Crystal & Space group & System & Theory & Remark & Highest-frequency Γ mode without LO–TO splitting [1/cm] & measured \\
\hline
rhombohedral SrSc₂TiO₆ & #155 & - & MACE-MPA-0 (machine-learned potential) & without LO-TO splitting & 729 & - \\
ScGaN2 & P3m1 & - & DFT (LDA) & without LO-TO splitting & 632 & - \\
orthorhombic Sr₂ZrTiO₆ & #38 & - & SevenNet-0+D3(BJ) (machine-learned potential) & without LO-TO splitting & 762 & - \\
trigonal ordered Si₀.₅Ge₀.₅ & #156 & under an applied pressure of 3 GPa & Tersoff (force field) & without LO-TO splitting & 537 & Si0.5Ge0.5 (diamond-type random alloy, Fd-3m): highest zone-centre phonon = 490 cm⁻¹ (film, 300 K, Raman scattering) \\
rhombohedral CuAlSSe & #160 & - & DFT (r2SCAN) & without LO-TO splitting & 533 & - \\
NiAl2 & Immm & - & RPBE & without LO-TO splitting & 445 & - \\
trigonal InGa₃Al₂Sb₆ & #156 & - & MACE-MPA-0 (machine-learned potential) & without LO-TO splitting & 284 & - \\
TlSr2AsCl2 & P-6m2 & - & MACE-MPA-0 (machine-learned potential) & without LO-TO splitting & 188 & - \\
SnSi9 & I-4m2 & - & DFT-PBE & without LO-TO splitting & 484 & - \\
cubic Li₂MgPb & #225 & - & DFT-PBE & without LO-TO splitting & 306 & - \\
La4SbBi3 & Pm-3m & - & PET-MAD-S 1.6 (machine-learned potential) & without LO-TO splitting & 101 & - \\
beta-MoSi₂ & - & +2.4% strain applied along the [1-100] axis & DFT-PBEsol & without LO-TO splitting & 418 & unstrained MoSi2 (I4/mmm): highest zone-centre phonon = 440 cm⁻¹ (Raman scattering) \\
monoclinic ordered W₀.₅Mo₀.₅O₃ & #4 & - & PET-OMAD-S (machine-learned potential) & without LO-TO splitting & 1003 & - \\
tetragonal AlPS₄ & #112 & (001) biaxial strain, ε_∥ = +3%, ε_⊥ = 0 & PBE+D3(BJ) & without LO-TO splitting & 566 & - \\
trigonal NbS₂ & #164 & +2% (0001) biaxial strain & optB88-vdW & without LO-TO splitting & 368 & unstrained NbS2 (3-layer polytype, R3m): highest zone-centre phonon = 450 cm⁻¹ (Raman spectroscopy) \\
monoclinic HfPtS₂Se₂ & #6 & [010], [100] shear strain component = +2.25% & PBE+D3(BJ) & without LO-TO splitting & 327 & - \\